## TiFeN (P4/nmm), ↑↑↓↓
sX-LDA results
magnetic moment: 0.0 Bohr magnetons per atom

## Cr₃Al₂B₂ (Cmmm)
MVS results
remark: not the ground state
DOS near E_F (about ±0.2 eV): 0.427 states/eV per atom
spin polarization near the Fermi level: -39.08 %
maximum site-projected spin moment: 2.765 μ_B

## Sn₃SeTe₂ (I4/mmm), 1 GPa
mBEEF results
calculated bandgap energy: 0.0 eV

## SNF₃ (Pnma)
rev-vdW-DF2 results
calculated minimum direct band gap: 3.829 eV

## Ta₂Ir₅RuGe₄ (I4/mmm), (001) in-plane biaxial strain of +2.4%
DFT (LDA) results
calculated bandgap energy: 0.0 eV

## Sc₂PtCoGa₄ (Amm2)
DFT (r2SCAN) results
theoretical density: 7.998 g/cc
average nearest-neighbor distance ⟨d_NN⟩: 2.528 Å
lattice parameter a: 6.560 Å
b: 4.106 Å
c-axis length: 9.601 Å
average distance from the Pt site to its 9 nearest neighbors: 2.657 Å

## TiFe2In (P4/mmm)
rVV10 results
K_0: 147 GPa

## Ta₇In (Cmmm)
DFT (r2SCAN) results
calculated bandgap energy: 0.0 eV

## PbNi₂Br₆ (P-31m)
G0W0+BSE results
E_b^exc of the direct-exciton ground state: 2.430 eV

## Sc₈BiSbTe₆ (Fmm2), -1% [010] uniaxial strain
DFT-PBEsol results
average volume per atom: 25 Å³ per atom

## MgO (Pm-3m), 12 GPa
TPSS results
average volume per atom: 9 Å³ per atom
measured: MgO (Fm-3m) at ambient pressure: volume 9.34 Å³/atom (diffraction)

## Sc4ZnC2Pb (P-6m2)
DFT-PBEsol results
ΔE_f: -0.5 eV per atom

## In₃AlP₃As (P3m1), (0001) in-plane biaxial strain of -2.25%
DFT-PBEsol results
hole conductivity effective mass (directional harmonic mean): 0.155 mₑ
strain energy per atom: 11.57 meV/atom
average in-plane normal stress (+ tensile, − compressive): -3.403 GPa

## fcc Ar (Fm-3m), at 2 GPa
rMGGAC results
hole conductivity effective mass (directional harmonic mean): 2.160 mₑ

## PtPd2Al (Fmmm)
EAM (force field) results
remark: doubtful
K_0: 202 GPa

## chalcopyrite CuGaTe₂
TPSS results
calculated minimum direct band gap: 0.478 eV
measured: band gap 1.23 eV (chalcopyrite)